Computed values

formula  symmetry  case  theory  result  measured
VTiCoSi2 (vanadium titanium cobalt silicide)  I-4m2, tetragonal  at the lattice parameters of ZrTiCoSi2  DFT (PBE)  average nearest-neighbor distance 2.471 Å; mean bond length between the V site and its 16 nearest neighbours 3.099 Å  -
B1 lead sulfide  -  -  DFT (PBE)  average volume per atom 27.0 Å³ per atom  volume 26.15 Å³/atom (diffraction)